First-principles data

Mn2Ge (space group No. 139) / r2SCAN / near-Fermi-level density of states (DOS, window half-width ≈ 0.4 eV): 0.697 states/eV per atom / spin polarization near the Fermi level: 5.24 % / highest spin magnetic moment among all atomic sites: 3.039 μB
TiCr2 (space group Fd-3m), Be substituting for Cr, 1 in 16 / BEEF-vdW / near-Fermi-level density of states (DOS, window half-width ≈ 0.4 eV): 0.876 states/eV per atom
ZrNb2CN2 (space group No. 164), Pb-on-Zr substitution, 1 in 4 / LDA / near-Fermi-level density of states (DOS, window half-width ≈ 0.4 eV): 0.353 states/eV per atom
Cu8Al15NiO32 (space group No. 166) / r2SCAN / near-Fermi-level density of states (DOS, window half-width ≈ 0.4 eV): 0.247 states/eV per atom / spin polarization near the Fermi level: -97.68 % / highest spin magnetic moment among all atomic sites: 0.683 μB
Ti5Al2C3 MAX phase, Sb-on-Ti substitution (site 3 of 3), 1 in 20 / LDA / near-Fermi-level density of states (DOS, window half-width ≈ 0.4 eV): 0.384 states/eV per atom
Sc2Ir6B (space group Fm-3m), Nb substituting for Sc, 1 in 8 / HSE06 / near-Fermi-level density of states (DOS, window half-width ≈ 0.4 eV): 0.283 states/eV per atom
TiNb2Mo5 (space group I4/mmm) / r²SCAN+SOC / near-Fermi-level density of states (DOS, window half-width ≈ 0.4 eV): 0.781 states/eV per atom
LaIrCoP2 (space group No. 119) / vdW-DF-cx / near-Fermi-level density of states (DOS, window half-width ≈ 0.4 eV): 0.682 states/eV per atom
Fe2Pd6Au (space group No. 69) / BLYP / near-Fermi-level density of states (DOS, window half-width ≈ 0.4 eV): 0.806 states/eV per atom / spin polarization near the Fermi level: -51.77 % / highest spin magnetic moment among all atomic sites: 3.242 μB
Ru2Al3 (space group No. 139), Li-on-Ru substitution, 10% Li / HSE06 / near-Fermi-level density of states (DOS, window half-width ≈ 0.4 eV): 0.212 states/eV per atom
Y3Cu4Si2 (space group No. 12) / PBEsol / near-Fermi-level density of states (DOS, window half-width ≈ 0.4 eV): 0.504 states/eV per atom
AlSbSe4 (space group No. 12), neutral Sb on the Se site (next to 1 Al and 2 Sb), 36-atom cell / r²SCAN+D3(BJ) / near-Fermi-level density of states (DOS, window half-width ≈ 0.4 eV): 0.300 states/eV per atom
D03 Fe3Ga (space group Fm-3m) / WC / near-Fermi-level density of states (DOS, window half-width ≈ 0.4 eV): 1.007 states/eV per atom / spin polarization near the Fermi level: -36.26 % / highest spin magnetic moment among all atomic sites: 2.436 μB; vs expt.: ordered moment = 2.5 μB (for Fe)
Fe2RhPd (space group P4/mmm), neutral Pd vacancy, 32-atom cell / HSE06 (remark: doubtful: the cells may be in different spin or electronic states, so their differences needn't come from the stated change) / near-Fermi-level density of states (DOS, window half-width ≈ 0.4 eV): 0.377 states/eV per atom / total spin magnetic moment of the cell: 0.001 μB
Sc3Cu3SiGe2 (space group No. 157), Zn-on-Cu substitution, 1 in 9 / HSE12 / near-Fermi-level density of states (DOS, window half-width ≈ 0.4 eV): 0.148 states/eV per atom
Fe13Ga3 (space group No. 38) / r2SCAN / near-Fermi-level density of states (DOS, window half-width ≈ 0.4 eV): 0.513 states/eV per atom / spin polarization near the Fermi level: -37.79 % / highest spin magnetic moment among all atomic sites: 2.798 μB
Ca4Ag3PdZn2 (space group C2) / HSE06 / near-Fermi-level density of states (DOS, window half-width ≈ 0.4 eV): 0.444 states/eV per atom / excess enthalpy over a mechanical mixture of Immm Ca2Pd2Zn and Immm Ca2Ag2Zn: 7.639 meV per atom
RuPt4 (space group No. 87) / r2SCAN / near-Fermi-level density of states (DOS, window half-width ≈ 0.4 eV): 1.284 states/eV per atom
AgCu4Bi (space group No. 216), Ni-on-Cu substitution, 1 in 16 / PBEsol / near-Fermi-level density of states (DOS, window half-width ≈ 0.4 eV): 0.345 states/eV per atom
BaYB12 (space group No. 225), neutral vacancy on the B sublattice, 56-atom cell / r2SCAN / near-Fermi-level density of states (DOS, window half-width ≈ 0.4 eV): 0.094 states/eV per atom
BaAu2GaSi (space group No. 129) / HSE06 / near-Fermi-level density of states (DOS, window half-width ≈ 0.4 eV): 0.412 states/eV per atom
Ta2Se (space group No. 129) / r²SCAN+rVV10+SOC / near-Fermi-level density of states (DOS, window half-width ≈ 0.4 eV): 0.524 states/eV per atom
BaIrGe (space group P4/nmm), As substituting for Ge, 1 in 16 / r2SCAN / near-Fermi-level density of states (DOS, window half-width ≈ 0.4 eV): 0.524 states/eV per atom
Pd5Au2Te (space group No. 12) / r²SCAN+SOC / near-Fermi-level density of states (DOS, window half-width ≈ 0.4 eV): 0.592 states/eV per atom
eta-Ti4Ni2O, Mn-on-Ti substitution (16-fold site), 1 in 16 / HSE12s / near-Fermi-level density of states (DOS, window half-width ≈ 0.4 eV): 0.283 states/eV per atom / spin polarization near the Fermi level: 6.89 % / total spin magnetic moment of the cell: 17.36 μB / highest spin magnetic moment among all atomic sites: 4.268 μB
Au3Al2 (space group No. 62), In-on-Au substitution (next to 6 Al and 4 Au), 1 in 24 / PBEsol / near-Fermi-level density of states (DOS, window half-width ≈ 0.4 eV): 0.229 states/eV per atom
Rb2TcF6 (space group No. 164), neutral Li interstitial defect, 27-atom cell / OFR2 (remark: doubtful: the average over energy may be far from the value at the Fermi level itself, and can even change the other way) / near-Fermi-level density of states (DOS, window half-width ≈ 0.4 eV): 0.895 states/eV per atom
FeCo2Ni2 (space group No. 107), Au-on-Ni substitution (next to 4 Fe and 8 Ni), 25% Au / HSE06 (remark: doubtful: the cell isn't fully relaxed) / near-Fermi-level density of states (DOS, window half-width ≈ 0.4 eV): 0.369 states/eV per atom / spin polarization near the Fermi level: -40.32 % / total spin magnetic moment of the cell: 16.76 μB / highest spin magnetic moment among all atomic sites: 3.390 μB
La2Al2Ge (space group No. 63), neutral vacancy on the Al sublattice (next to 1 Al and 2 Ge), 30-atom cell / PBEsol / near-Fermi-level density of states (DOS, window half-width ≈ 0.4 eV): 0.744 states/eV per atom
Ti2Mo2N3 (space group No. 139), neutral vacancy on the N sublattice (next to 4 Mo and 2 Ti), 35-atom cell / r²SCAN+SOC / near-Fermi-level density of states (DOS, window half-width ≈ 0.4 eV): 0.461 states/eV per atom
Sc5Si2Sb (space group No. 69), Zr-on-Sc substitution (4-fold site), 1 in 20 / r2SCAN / near-Fermi-level density of states (DOS, window half-width ≈ 0.4 eV): 1.099 states/eV per atom
Pd4Ni (space group I4/m) / PBEsol / near-Fermi-level density of states (DOS, window half-width ≈ 0.4 eV): 1.542 states/eV per atom / spin polarization near the Fermi level: -38.74 % / highest spin magnetic moment among all atomic sites: 0.936 μB